compound; space group; system; method; remark; result; measured
GdBiV2O8; #119; -; DFT-PBE; -; heat of formation -2.50 eV per atom; -
WS2; #194; +3% biaxial strain in the (0001) plane; PBE+D3(BJ); -; "lowest zone-center optical phonon frequency (negative if imaginary) 27.26 1/cm; mean high-frequency relative permittivity 12.05; directionally averaged long-wavelength refractive index 3.471"; "unstrained WS2 (3R, R3m): electronic permittivity = 19 (in the basal plane, 298 K, derived from reflectance at 0.83 um); unstrained WS2 (layered, uniaxial, P63/mmc): refractive index = 2.44 (at 1550 nm, along c, spectroscopic ellipsometry)"
Mn2NiS2Se; #156; -; PET-OMat-S (machine-learned potential); -; lowest zone-center optical phonon frequency (negative if imaginary) 74.30 1/cm; -
CsRbSiBrI5; Imm2; -; GLLB-SC; -; CBM effective mass 0.36 m_e; -
BaGa2B2; #139; -; PET-OMat-S (machine-learned potential); -; "single-crystal elastic constant C44 47.40 GPa; Poisson's ratio from the Hill-averaged bulk and shear moduli 0.230; isotropic aggregate V_P 4.537 km/s; transverse elastic wave velocity in the polycrystal 2.687 km/s; elastic Debye temperature θ_D 340.9 K"; -
ordered In0.5Ga0.5P0.5As0.5; #156; -; GW (G₀W₀@PBE); -; calculated energy band gap 0.81 eV; -
HfO2; P42/nmc; +4.5% biaxial strain in the (001) plane, other dimensions held; rev-vdW-DF2; -; CBM effective mass 0.74 m_e; -
MoSeTe; #160; +2.4% biaxial strain in the (0001) plane; optB86b-vdW; -; atomic volume 23.4 Å3/atom; -
Sn2CdSeTe2; P3m1; on the lattice of Sn2GeSeTe2; DFT-r2SCAN; doubtful; average DOS within approximately ±0.2 eV of the Fermi level 0.081 states/eV per atom; -
Fe3Pt4Ni5; #38; -; DFT-PBEsol; -; atomic volume 12.4 Å3/atom; -
TaNbN2; Pmm2; +3% shear strain between [100] and [001]; DFT-PBEsol; -; "average DOS within approximately ±0.2 eV of the Fermi level 0.070 states/eV per atom; strain energy per atom 7.376 meV atom⁻¹; tangential stress 7.391 GPa"; -
TiSnS3Se; #156; -; PET-OMAD-S+D3(BJ) (machine-learned potential); -; lowest zone-center optical phonon frequency (negative if imaginary) 43.49 1/cm; -
Au2GeS3; Cc; -; optB88-vdW; -; atomic volume 22.8 Å3/atom; -
WCrTe4; P-6m2; +1.2% biaxial strain in the (0001) plane; rev-vdW-DF2; -; calculated energy band gap 0.00 eV; -
ZrTaGe2; #47; -; DFT-r2SCAN; -; average DOS within approximately ±0.2 eV of the Fermi level 0.483 states/eV per atom; -
TiTa2Co9; P4/mmm; -; EAM (force field); -; K_0 196 GPa; -
3C-Ag; -; at 6 GPa; DFT-PBEsol; -; atomic volume 15.9 Å3/atom; Ag (Fm-3m) at ambient pressure: volume = 16.87 Å³/atom (diffraction)
LaB2; #191; -; DFT-r2SCAN; -; calculated energy band gap 0.00 eV; -
Sn5Si7; #8; +1% biaxial strain in the (001) plane; GFN1-xTB (tight binding); -; "strain energy per atom 1.739 meV atom⁻¹; mean in-plane stress σ_∥ (positive = tensile) 1.118 GPa"; -
ordered PbZr0.5Ti0.5O3; #160; -; DFT-r2SCAN; -; heat of formation -2.66 eV per atom; -
YScInN3; #44; -; DFT-PBE; without LO-TO splitting; highest-frequency Γ mode without LO–TO splitting 516 1/cm; -
Sb; I41/amd; -; PET-OMat-S (machine-learned potential); -; atomic volume 29.5 Å3/atom; Sb (R-3m): volume = 29.96 Å³/atom (4 K, diffraction)
InGaAsBi; #25; on the lattice of InGaAsSb; DFT-PBE; -; "avg. NN distance r_NN 2.614 Å; mean Bi-site bond distance (CN = 4) 2.780 Å"; -
Li7Sn2; #65; +1.5% uniaxial strain along [010]; DFT-r2SCAN; -; maximum first-shell Sn–neighbour separation r_max 3.460 Å; -